Simulation summary

Compound & Space group & System & Functional & Remark & Result & observed \\
\hline
tetragonal Ta$_{2}$B & I4/mcm, tetragonal & ε_[100] = -1.5%, uniaxial & vdW-DF-cx & - & density of states within about 0.2 eV of the Fermi energy 0.468 states/eV per atom & - \\
cubic CaLi$_{2}$Ga & Fm-3m, cubic & - & GGA-PBEsol & - & bulk modulus 31 GPa & - \\
orthorhombic Ca$_{3}$Cd & Cmcm, orthorhombic & - & GGA-PBEsol & - & enthalpy of formation -0.18 eV atom⁻¹ & - \\
SnGe7SeTe7 & Cm & - & r²SCAN & - & atomic volume 28.2 Å³/atom & - \\
hexagonal PF$_{3}$ & P6$_{3}$, hexagonal & under 2 GPa & DD-r²SCANH & - & calculated E$_{g}$^dir 10.46 eV & - \\
orthorhombic Ca$_{4}$RhGa$_{3}$ & Pmm2, orthorhombic & - & r²SCAN & - & atomic volume 25.3 Å³/atom & - \\
In3Al3Sb4As2 & P3m1 & - & MVS & - & reciprocal of the direction-averaged inverse hole effective mass 0.268 m0 & - \\
orthorhombic Ni$_{3}$Cu$_{2}$Ga & Cmmm, orthorhombic & under uniaxial strain of +3% in the [001] direction, other dimensions fixed & MACE-MPA-0 (machine-learned potential) & - & ΔE vs. the undeformed cell 6.270 meV/atom; longitudinal stress in uniaxial tension (+) or compression (−) 5.559 GPa & - \\
monoclinic Ag$_{2}$Cu$_{3}$NiSn$_{2}$ & Pm, monoclinic & - & GGA-PBEsol & - & density of states within about 0.2 eV of the Fermi energy 0.367 states/eV per atom & - \\
rhombohedral InAlSb$_{2}$ & R3m, rhombohedral & -1% equibiaxial strain in (0001) & PET-OMAD-S (machine-learned potential) & - & lowest zone-center optical phonon frequency (negative if imaginary) 40.73 cm^-1 & - \\
rock-salt GaN & - & -0.75% equibiaxial strain in (110) & LDA & - & atomic volume 9.1 Å³/atom & unstrained GaN (P63mc): volume = 11.52 Å³/atom (diffraction) \\
orthorhombic Hf$_{4}$CO & Pmm2, orthorhombic & - & HSE & doubtful: it includes the strain energy of another functional's geometry & enthalpy of formation -1.23 eV atom⁻¹ & - \\
cubic Ti$_{3}$Sn & Pm-3m, cubic & - & OFR2 & - & density of states within about 0.2 eV of the Fermi energy 1.323 states/eV per atom; average v$_{F}$ 1.986 10⁵ m/s & - \\
ScAgHfS4 & Imma & -3% uniaxial strain along [010], other dimensions held & LMBJ & - & calculated E$_{g}$^dir 1.441 eV & - \\
4H-Ge & P6$_{3}$/mmc, hexagonal & - & r²SCAN & - & lowest zone-center optical phonon frequency (negative if imaginary) 50.87 cm^-1 & - \\
monoclinic PbCd$_{3}$S$_{4}$ & Pm, monoclinic & - & TM & doubtful: it relaxed to a cell whose proportions differ from the given one's by over 8% & threshold energy for strong absorption (10 per micrometer) 2.335 eV; optical reflectance for 589 nm light 27.86 %; index of refraction n for 589 nm light 3.215; absorption index k at 589 nm 0.241; index of refraction n for 193 nm light 1.934; absorption index k at 193 nm 1.883 & - \\
cubic SrWF$_{6}$ & Fm-3m, cubic & initialized in the I4/m phase & BEEF-vdW & - & enthalpy of formation -2.97 eV atom⁻¹ & - \\
Cr2TiZr2N5 & R3m & - & MACE-MPA-0 (machine-learned potential) & - & single-crystal elastic constant C44 125.5 GPa; Poisson's ratio from the Hill-averaged bulk and shear moduli 0.295; polycrystalline longitudinal elastic wave velocity v$_{l}$ 7.536 km s⁻¹; S-wave velocity of the polycrystalline material 4.065 km s⁻¹; θ$_{D}$ from elastic constants 624.8 K & - \\
Zr2NbReS8 & Imm2 & -0.75% uniaxial strain along [001] & rVV10 & - & atomic volume 20.8 Å³/atom & - \\
monoclinic Pb$_{2}$SeTe & Cm, monoclinic & - & LDA & doubtful: the gap is so narrow that the bands may be inverted & reciprocal of the direction-averaged inverse hole effective mass 0.122 m0 & - \\
orthorhombic AuCuO & Cmcm, orthorhombic & - & GGA-PBEsol & without LO-TO splitting & highest optical phonon frequency at Γ 636 cm^-1 & - \\
rhombohedral Hf$_{2}$Ti$_{2}$NbN$_{5}$ & R-3m, rhombohedral & - & rev-vdW-DF2 & - & density of states within about 0.2 eV of the Fermi energy 0.348 states/eV per atom & - \\
KInMo2O8 & P-3m1 & - & PET-MAD-S 1.6 (machine-learned potential) & - & lowest zone-center optical phonon frequency (negative if imaginary) 26.36 cm^-1 & - \\
delafossite PtCoO$_{2}$ & - & ε_[0001] = +3%, uniaxial & r²SCAN & - & average transverse strain -0.785 % & - \\
tetragonal Mn$_{4}$FePtNi$_{4}$ & P4mm, tetragonal & -0.8% equibiaxial strain in (001) & PET-OMat-S (machine-learned potential) & doubtful: it relaxed to a cell whose proportions differ from the given one's by over 8% & ΔE vs. the undeformed cell 0.039 meV/atom; mean in-plane normal stress in the tension-positive convention -0.083 GPa & - \\
V4ZrS10 & P-3m1 & - & rev-vdW-DF2 & - & calculated bandgap 0.00 eV & - \\
Cs2CdSe2 & Ibam & - & HSE & - & enthalpy of formation -1.14 eV atom⁻¹ & - \\
MoRh6Sn & P4/mmm & +2% biaxial strain in the (001) plane & GGA-PBEsol & - & density of states within about 0.2 eV of the Fermi energy 0.687 states/eV per atom; ΔE vs. the undeformed cell 13.78 meV/atom; mean in-plane normal stress in the tension-positive convention 7.347 GPa & - \\
tetragonal EuZnSbF & P4/nmm, tetragonal & shear strain of +2.25% between the [001] and [100] directions & SevenNet-0 (machine-learned potential) & - & ΔE vs. the undeformed cell 0.455 meV/atom; shear stress σ$_{s}$ 0.316 GPa & - \\
Ac2SiI2 & P-3m1 & on the lattice of Ac2SiBr2 & rev-vdW-DF2 & - & bulk modulus 52 GPa & - \\
tetragonal La$_{2}$YScGa$_{4}$ & P4/mmm, tetragonal & - & LDA & - & density of states within about 0.2 eV of the Fermi energy 0.614 states/eV per atom & - \\
K2MgCl2I2 & I4/mmm & at 1.5 GPa & GW (G₀W₀@PBEsol) & - & calculated E$_{g}$^dir 6.101 eV; median of the optical transition energies 10.47 eV & - \\